{"compound": "tetragonal Bi2TiAlO6", "space_group": "No. 123", "method": "DFT (LDA)", "average DOS within approximately ±0.2 eV of the Fermi level [states/eV per atom]": 0.289}
{"compound": "hexagonal ZnS", "space_group": "No. 194", "method": "DFT-PBEsol", "cell volume per atom [A^3/atom]": 16, "experiment": "ZnS (P63mc): volume 19.81 Å³/atom (diffraction)"}
{"compound": "rhombohedral ordered In0.75Ga0.25As", "space_group": "No. 160", "method": "DFT-r2SCAN", "remark": "without LO-TO splitting", "ω_max(Γ) [cm⁻¹]": 253}
{"compound": "rhombohedral ordered Cr2S1.5Se1.5", "space_group": "No. 146", "method": "DFT-r2SCAN", "remark": "doubtful", "CBM effective mass [m_0]": 0.39}
{"compound": "h-ScN", "space_group": "P63/mmc", "method": "DFT-r2SCAN", "lowest optical-branch frequency at the BZ center (negative for an imaginary mode) [cm⁻¹]": 260.9}
{"compound": "PdPtS2", "space_group": "R3m", "method": "PET-OMAD-S (machine-learned potential)", "remark": "doubtful: it includes the strain energy of another functional's geometry", "enthalpy of formation [eV atom⁻¹]": -0.2}
{"compound": "TiO2-II", "space_group": "Pbcn", "system": "-1.5% uniaxial strain along [001]", "method": "DFT-PBEsol", "computed band-gap energy [eV]": 2.7, "experiment": "TiO2 (Pbcn): band gap 3.18 eV (powder, nanostructure, valence-loss EELS and UV-VIS diffuse reflectance)"}
{"compound": "tetragonal TiTaCo6", "space_group": "No. 123", "system": "-1.5% uniaxial strain along [100]", "method": "DFT-PBEsol", "c-axis length [Å]": 7.153, "mass density [g/cm3]": 10.71, "mean NN distance [Å]": 2.493, "shortest Ta nearest-neighbour distance [Å]": 2.512, "longest Ta–neighbour distance in the first coordination sphere [Å]": 2.553, "average lateral strain [%]": 0.544}
{"compound": "hexagonal Mo3ReS4Se4", "space_group": "No. 187", "system": "+2% biaxial strain in the (0001) plane, other dimensions held", "method": "PBE+D3(BJ)", "mean NN distance [Å]": 2.462, "shortest S nearest-neighbour distance [Å]": 2.392, "longest S–neighbour distance in the first coordination sphere [Å]": 2.426}
{"compound": "rhombohedral RhCo", "space_group": "No. 166", "system": "+1.2% biaxial strain in the (11-20) plane", "method": "DFT-PBE", "a-axis lattice constant [Å]": 2.667, "c-axis length [Å]": 12.89, "mass density [g/cm3]": 10.25, "mean NN distance [Å]": 2.630, "shortest Rh nearest-neighbour distance [Å]": 2.630, "longest Rh–neighbour distance in the first coordination sphere [Å]": 2.667}
{"compound": "monoclinic PdNiCuAg", "space_group": "No. 8", "method": "DFT-PBE", "cell volume per atom [A^3/atom]": 14}
{"compound": "tetragonal PdCo2GeSi2", "space_group": "No. 99", "system": "at 4 GPa", "method": "DFT-r2SCAN", "magnetization M [μB/atom]": 0.2}
{"compound": "h-BN", "space_group": "P63/mmc", "system": "+1.12% shear strain between [11-20] and [1-100]", "method": "GFN1-xTB (tight binding)", "CBM effective mass [m_0]": 0.71}
{"compound": "defect chalcopyrite ZnGa2S4", "method": "DFT-PBEsol", "lowest optical-branch frequency at the BZ center (negative for an imaginary mode) [cm⁻¹]": 104.2, "mean high-frequency relative permittivity": 6.255, "long-wavelength index of refraction (isotropic average)": 2.501, "refractive index difference ne − no": 0.024}
{"compound": "orthorhombic perovskite BaTiO3", "system": "-1% biaxial strain in the (100) plane", "method": "DFT-PBEsol", "cell volume per atom [A^3/atom]": 13, "experiment": "unstrained BaTiO3 (Amm2): volume 12.87 Å³/atom (diffraction)"}
{"compound": "Sc6TeSe5", "space_group": "P3m1", "method": "PBE+D3(BJ)", "mass density [g/cm3]": 4.866, "mean NN distance [Å]": 2.695, "a-axis lattice constant [Å]": 3.789, "c-axis length [Å]": 21.74, "first-shell ⟨d⟩ at the Sc site [Å]": 2.785}
{"compound": "monoclinic ordered GeSe0.8Te0.2", "space_group": "No. 12", "system": "at 0.5 GPa", "method": "DFT-r2SCAN", "cell volume per atom [A^3/atom]": 23}
{"compound": "orthorhombic TaCu", "space_group": "No. 65", "system": "on the lattice of TaAg", "method": "PW91", "average DOS within approximately ±0.2 eV of the Fermi level [states/eV per atom]": 0.766, "mean Fermi velocity ⟨vF⟩ [10⁵ m/s]": 5.144}
{"compound": "trigonal Au2CdGeO4", "space_group": "No. 164", "system": "on the lattice of Ag2CdGeO4", "method": "PBE+D3(BJ)", "computed band-gap energy [eV]": 0.0}
{"compound": "Ge3Si", "space_group": "P3m1", "system": "-2.25% biaxial strain in the (0001) plane", "method": "DFT-PBE", "cell volume per atom [A^3/atom]": 22}
{"compound": "monoclinic SbGaPAs", "space_group": "No. 6", "method": "PET-MAD-S 1.6 (machine-learned potential)", "cell volume per atom [A^3/atom]": 25}
{"compound": "face-centered cubic Pt", "method": "SevenNet-l3i5 (machine-learned potential)", "cell volume per atom [A^3/atom]": 16, "experiment": "volume 15.09 Å³/atom (diffraction)"}
{"compound": "Sr2ZrRuO6", "space_group": "I4/m", "system": "+4.5% biaxial strain in the (001) plane, other dimensions held", "method": "DFT-r2SCAN", "computed band-gap energy [eV]": 0.0}
{"compound": "NiBi2SnO6", "space_group": "R3", "method": "MACE-MPA-0 (machine-learned potential)", "bulk elastic modulus [GPa]": 103}
{"compound": "orthorhombic ordered Hf0.5Ti0.5Si", "space_group": "No. 25", "method": "DFT-PBEsol", "a-axis lattice constant [Å]": 3.680, "b-axis length [Å]": 14.60, "c-axis length [Å]": 4.797, "mass density [g/cm3]": 7.282, "mean NN distance [Å]": 2.570}
{"compound": "tetragonal Y2ScGaN4", "space_group": "No. 99", "method": "WC", "CBM effective mass [m_0]": 0.20}
{"compound": "hexagonal close-packed Ti", "method": "DFT (LDA)", "average DOS within approximately ±0.2 eV of the Fermi level [states/eV per atom]": 1.059, "mean Fermi velocity ⟨vF⟩ [10⁵ m/s]": 2.495}
{"compound": "cubic ordered Ga0.75Al0.25N", "space_group": "No. 215", "system": "+1% biaxial strain in the (001) plane", "method": "r²SCAN+D3(BJ)", "computed smallest direct gap [eV]": 2.744, "experiment": "Ga0.75Al0.25N (alloy, P63mc): band gap 3.95 eV (film, 106 nm, 300 K, spectroscopic ellipsometry)"}
{"compound": "hexagonal ZrP", "space_group": "No. 194", "method": "DFT-PBEsol", "remark": "doubtful: the average over energy may be far from the value at the Fermi level itself, and can even change the other way", "average DOS within approximately ±0.2 eV of the Fermi level [states/eV per atom]": 0.277}
{"compound": "rhombohedral Be3ZnSSe3", "space_group": "No. 160", "method": "PET-OMat-S (machine-learned potential)", "enthalpy of formation [eV atom⁻¹]": -0.8}
{"compound": "rock-salt LaTe", "space_group": "Fm-3m", "system": "+1.5% biaxial strain in the (110) plane", "method": "DFT-PBEsol", "average DOS within approximately ±0.2 eV of the Fermi level [states/eV per atom]": 0.689, "mean Fermi velocity ⟨vF⟩ [10⁵ m/s]": 6.433, "E_strain [meV per atom]": 4.152, "average in-plane normal stress (+ tensile, − compressive) [GPa]": 1.354}
{"compound": "HfTaN2", "space_group": "R3m", "method": "DFT-PBEsol", "enthalpy of formation [eV atom⁻¹]": -1.2}